DFT results

According to HSE06, beta-PbO2 (space group #136) has a calculated energy gap of 0.37 eV. Measurements on it find an optical gap of 1.7 eV (β).
At the optB88-vdW level, NiCuSb2 (space group P-3m1) shows a calculated energy gap of 0.00 eV.
According to PBEsol, Sc6Ru2Li3Ag (space group #107) has a calculated energy gap of 0.00 eV.
At the GW (G0W0@PBEsol) level, CsCl-type VRu (+3% uniaxial deformation along [111]) shows a calculated energy gap of 0.00 eV. Measurements on unstrained VRu (CsCl type, Pm-3m) find a band gap of 0 eV (a metal, no gap).
According to r2SCAN, SrLiZn2Ga (space group #44) has a calculated energy gap of 0.00 eV.
According to HISS, Zr6Ti4AgAu (space group #139) has a calculated energy gap of 0.00 eV.
At the PBEsol+DMFT level, K2NaTiOF5 (space group #107) shows a calculated energy gap of 4.84 eV.
According to r2SCAN, Ba2MgAs2 (space group #36) has a calculated energy gap of 1.21 eV.
According to TASK, CuInGeS4 (space group #82) has a calculated energy gap of 2.13 eV.
According to HSE06+D3(BJ), NbF4 (space group I4/mmm) has a calculated energy gap of 0.00 eV.
According to HSEsol, Nb2RuMo4 (space group #160) has a calculated energy gap of 0.00 eV.
According to HISS, VCuAl2 (space group P4/mmm) (on the lattice of VPtAl2) has a calculated energy gap of 0.00 eV.
At the HSE06 level, In4N2PAs (space group #82) (+3% (001) biaxial strain, out-of-plane dimension fixed) shows a calculated energy gap of 0.00 eV.
At the PBEsol+D3 level, RbLiZnS2 (space group #119) shows a calculated energy gap of 2.59 eV.
According to WC, MgPb2S2Se (space group #139) has a calculated energy gap of 0.93 eV.
At the HSE06 level, CsCN (space group Pmmn) shows a calculated energy gap of 6.47 eV.
At the HSE06 level, MnCo5Ni2 (space group #139) shows a calculated energy gap of 0.00 eV.
According to DSH, MgCN2 (space group #166) has a calculated energy gap of 6.48 eV.
At the LDA level, LiO (space group #189) (at a pressure of 3 GPa) shows a calculated energy gap of 1.73 eV. In experiments on LiO (P63/mmc) at ambient pressure, the optical gap is 3.0 eV (powder, 295 K, UV/Vis diffuse reflectance).
According to MS1, Si4S7O (space group #1) (same cell size and shape as Ge4S7O) has a calculated energy gap of 3.20 eV.
According to HSE06, Cd4HgSe5 (space group #160) (at a pressure of 8 GPa) has a calculated energy gap of 1.19 eV.
According to LDA (VWN), ScAgCuCd (space group #216) has a calculated energy gap of 0.00 eV.
According to HSE06, NaLuAs2O7 (space group C2) has a calculated energy gap of 5.68 eV.
According to HSE06, Mg2C (space group Fm-3m) (+1.5% biaxial strain in the (110) plane) has a calculated energy gap of 1.32 eV.
According to HSE06, Ti3Mo3Ge2Si (space group #189) has a calculated energy gap of 0.00 eV.
At the TASK level, Cd4HgS4Te (space group #44) shows a calculated energy gap of 1.39 eV.
At the HSE06 level, K3InI4 (space group #139) (+2% uniaxial deformation along [100]) shows a calculated energy gap of 2.90 eV.
At the PBEsol level, NiO2F (space group #20) shows a calculated energy gap of 0.00 eV.
At the HSE06 level, Ti3Au (space group #139) shows a calculated energy gap of 0.00 eV. Experiment gives Ti3Au (A15, Pm-3n) a band gap of 0 eV (a metal, no gap).
At the TASK level, CdI2-type SnSe2 (under +2.25% shear between [11-20] and [0001]) shows a calculated energy gap of 1.44 eV. Measurements on unstrained SnSe2 (CdI2 type (C6), P-3m1) find a band gap of 1.0 eV (indirect).
At the HSE06+D3(BJ) level, Nb3ReS8 (space group #160) shows a calculated energy gap of 0.52 eV.
According to HSE06, zinc-blende InP (space group F-43m) has a calculated energy gap of 1.39 eV. In the lab, it shows a band gap of 1.3 eV (300 K).